DFT results

Q: What does SCAN give for tetragonal ordered ZrIn₀.₅Al₀.₅ in P4/mmm (+1% isotropic strain within the (100) plane)?
A: The volume per atom is 20.7 Å³/atom.

Task: estimate the GGA-PBEsol result for monoclinic AgKCsSb in P2₁/m (-2.4% isotropic strain within the (001) plane).
Answer: volume per atom 35.8 Å³/atom

Task: estimate the HSE result for tetragonal TlCs₄I₄Cl in I4 (+1.6% axial strain in the [100] direction).
Answer: volume per atom 54.9 Å³/atom

Q: What does r²SCAN give for rock-salt TiN in Fm-3m?
A: The volume per atom is 9.5 Å³/atom.
Experiment gives TiN (Fm-3m) a volume of 9.49 Å³/atom (diffraction).

Task: estimate the GGA-PBEsol result for monoclinic SnCdAsSb in Cc.
Answer: volume per atom 30.9 Å³/atom

Task: estimate the MACE-MPA-0 (machine-learned potential) result for tetragonal InLuY₂O in P4/mmm (15 GPa).
Answer: volume per atom 19.0 Å³/atom

Task: estimate the r²SCAN result for tetragonal Ni₇Ag in P4/mmm.
Answer: volume per atom 11.4 Å³/atom

Task: estimate the TM result for Ga3AlAs2Sb2 in Pmm2.
Answer: volume per atom 25.5 Å³/atom

Q: What does GGA-PBEsol give for hexagonal TiSiC₂ in P6₃mc (-3% isotropic strain within the (101̄0) plane)?
A: The volume per atom is 11.1 Å³/atom.

Q: What does vdW-DF2 give for trigonal Se in P3121 (-1.5% biaxial strain in the (10-10) plane)?
A: The volume per atom is 30.4 Å³/atom.
In experiments on unstrained Se (P3221), the volume is 27.10 Å³/atom (diffraction).

Task: estimate the GGA-PBEsol result for monoclinic Pd₂Cl₅F₃ in Cm.
Answer: volume per atom 18.7 Å³/atom

Task: estimate the MS0 result for Ni3Sn in P63/mmc (+1.6% biaxial strain in the (10-10) plane).
Answer: volume per atom 12.5 Å³/atom
Measurements on unstrained Ni3Sn (P63/mmc) find a volume of 12.89 Å³/atom (diffraction).

Q: What does PET-OMat-S (machine-learned potential) give for Ag5Cu3 in P4/mmm?
A: The volume per atom is 15.6 Å³/atom.

Task: estimate the LDA result for rhombohedral ordered MoS₁.₇₅Te₀.₂₅ in R3m.
Answer: volume per atom 18.1 Å³/atom

Q: What does HSE give for ZnSiAs2 in R3m (at 3 GPa)?
A: The volume per atom is 21.1 Å³/atom.

Q: What does GGA-PBEsol give for tetragonal ordered ZnSe₀.₂₅S₀.₅Te₀.₂₅ in I4̄ (+1% isotropic strain within the (100) plane)?
A: The volume per atom is 22.1 Å³/atom.

Q: What does r2SCAN+SOC give for orthorhombic AlGa₂MgCa in F222?
A: The volume per atom is 20.8 Å³/atom.

Q: What does r²SCAN give for tetragonal Ag₂IrHf in P4/mmm?
A: The volume per atom is 17.2 Å³/atom.

Task: estimate the rVV10 result for orthorhombic GaInS₃ in Cmc2₁ (-1.5% isotropic strain within the (010) plane).
Answer: volume per atom 22.7 Å³/atom

Q: What does LDA give for cubic AlRuMo₆ in Pm3̄?
A: The volume per atom is 14.7 Å³/atom.

Task: estimate the rVV10 result for monoclinic As₂Se₃ in C2/m (-1.5% axial strain in the [100] direction).
Answer: volume per atom 24.8 Å³/atom
In experiments on unstrained As2Se3 (C2/m), the volume is 23.13 Å³/atom (diffraction).

Q: What does PET-OMat-S (machine-learned potential) give for In7As5Sb2 in I-4m2?
A: The volume per atom is 31.6 Å³/atom.

Q: What does r2SCAN+D4 give for famatinite-type Cu₃AsSe₄?
A: The volume per atom is 21.1 Å³/atom.

Task: estimate the optPBE-vdW result for trigonal Zn₃Se₂Te in P3m1.
Answer: volume per atom 25.9 Å³/atom